Computed values

compound; space group; system; functional; remark; result; experiment
Ca2Pd2Al; C2/c; -; r2SCAN+rVV10; -; magnetic moment 0.00 μB/atom; -
Zr5N2; C2/c; -; DFT-r2SCAN; -; "Wulff shape elongation 1.11; equilibrium morphology flatness 1.02; surface area fraction of the dominant form on the equilibrium crystal shape 25.2 %; Wulff-averaged surface energy 1.94 J/m²; E_f of a 5 nm nanoparticle -0.900 eV/atom; Wulff shape sphericity Ψ 0.95"; -
Ca5Al5Sn; P-6m2; -; DFT-r2SCAN; -; "r.m.s. velocity on the Fermi surface 4.10 10⁵ m/s; plasma frequency along the a axis 2.59 eV; plasma frequency for light polarized along b 2.59 eV; c-axis plasma frequency 2.58 eV"; -
Mg15ZnSe8S8; Fmm2; -; r2SCANh; -; heat of formation -1.54 eV/atom; -
BaV4O8; C2/m; -; r2SCAN+U; -; compression modulus 79 GPa; -
Ti2WO6; P-31m; -; DFT-r2SCAN; -; compression modulus 257 GPa; -
Sr3Al2O6; R3c; (02-21) surface; DFT-r2SCAN; may be polar; specific surface energy 1.33 J/m²; -
CaBiMg28Cr2O32; C2/m; -; r2SCAN+U; the magnetic order is undecided; magnetic moment 0.14 μB/atom; -
Al2C; P63/mmc; -; DFT-r2SCAN; -; "modulus of rigidity (G) 102 GPa; Young's modulus of elasticity 243 GPa"; -
Na24Er7BiBr48; P-1; -; a fit to the RPA's screening (on r2SCAN's bands); -; inverse screening length 1.18 Å⁻¹; -
SrTeO4 (strontium tellurate); Pbcn; -; DD-r2SCANH with spin-orbit coupling; -; E_g^dir − E_g (DD-r2SCANH) 0.01 eV; -
SrZn2P2; P-3m1; -; G0W0@r2SCAN; -; bandgap calculated with G0W0 1.66 eV; optical gap = 1.7 eV (an indirect gap, at an unstated temperature, from a diffuse-reflectance Tauc plot, on a powder)
Al5C3N; P63/mmc; S_i center; the study of a defect (r2SCAN, against HSE06's band edges); -; "E_form (mid-gap Fermi level, growth conditions favoring the defect) 5.17 eV; interstitial E_f at E_F = E_g/2 (elemental chemical potential) 3.07 eV"; -
CaTa2O6; Pnma; -; DFT-HSE06; -; calculated band gap 5.11 eV; CaTa2O6 (phase not stated): band gap = 4.0 eV
Ti3IrO; I4/mcm; -; DFT-r2SCAN; -; "density 8.70 g cm⁻³; energy relative to competing phases 6 meV atom⁻¹; cohesive energy of the solid 6.40 eV/atom; density of states at the Fermi energy 0.54 per eV per atom"; -
Y5Si2B8; P4/mbm; -; DFT-r2SCAN; -; compression modulus 129 GPa; -
Ca7MgGe16O40; P1; -; DFT-HSE06; -; heat of formation -2.12 eV/atom; -
NaYMgWO6; P21; -; DFT-r2SCAN; -; compression modulus 141 GPa; -
Ag4Sn; I4/m; (1 2 1) surface; DFT-r2SCAN; on (121), next to Ag; "DFT-r2SCAN reaction barrier for H2 dissociation starting from the free molecule and clean surface 1.095 eV; H2 dissociated-state energy with the fragments next to each other (r2SCAN meta-GGA) 0.22 eV; E_TS for H2 dissociation in r2SCAN 1.09 eV"; -
chalcopyrite MgSiAs2; I-42d; -; DFT-HSE06; -; "p-type Fermi surface complexity factor calculated with the HSE06 hybrid functional 0.9; HSE06 hole effective mass along the lightest direction 0.25 m_0; maximum effective mass of holes over all directions with the HSE06 hybrid functional 0.53 m_0; minimum same-k energy spacing between the topmost valence band and the next near the valence band maximum in HSE06 0.19 eV; assured HSE06 complexity factor for holes 0.9; assured HSE06 hole DOS effective mass 0.36 m_0"; -
GaAlSb2; R3m; (11-20) surface; RPBE; on (11−20), next to Al and Sb; "activation barrier E_a for dissociating gaseous H2 on the surface, calculated with the RPBE functional 1.08 eV; RPBE transition-state energy for H2 dissociation 1.08 eV; RPBE dissociative adsorption energy of H2 (adjacent fragments) 0.45 eV"; -
rock-salt PbTe; Fm-3m; no spin; HSEsol; -; cell volume per atom 33.3 Å³ per atom; PbTe (Fm-3m): volume = 33.60 Å³/atom (diffraction)
K4(CO3)2·3H2O; C2/c; -; r2SCANh; -; heat of formation -1.56 eV/atom; -
Li2ZnSiTe4; I-42m; (001) surface; DFT-r2SCAN; -; specific surface energy 0.37 J/m²; -